Calculated properties

DFT-PBE run on inverse perovskite Ti3InC, tantalum on the titanium site (Ta_Ti), 8.33% Ta finished: DOS within ~0.4 eV of EF = 0.721 states/eV per atom
HSE06@PBE run on trigonal ZrSSe [P3m1], 2D slab, 3 layers (remark: doubtful: differences from other cells or methods may come from unequal k-meshes, smearings or other settings) finished: theoretical bandgap energy = 1.31 eV; vs observed: bulk ZrSSe (alloy, P-3m1): band gap = 1.32 eV (optical absorption)
DFT (LDA) run on monoclinic GaSc5N6 [Pm], neutral nitrogen vacancy defect (Vac_N) (site 5 of 6), 24-atom cell, from the pure elements (remark: doubtful: it includes the strain energy of another functional's geometry) finished: formation enthalpy = 3.45 eV
rev-vdW-DF2 run on alpha-GeSe [Pnma], 2D slab, 1 layer finished: EA = 3.54 eV; vs observed: GeSe (Pnma): electron affinity = 4.27 eV (ionisation energy less the band gap)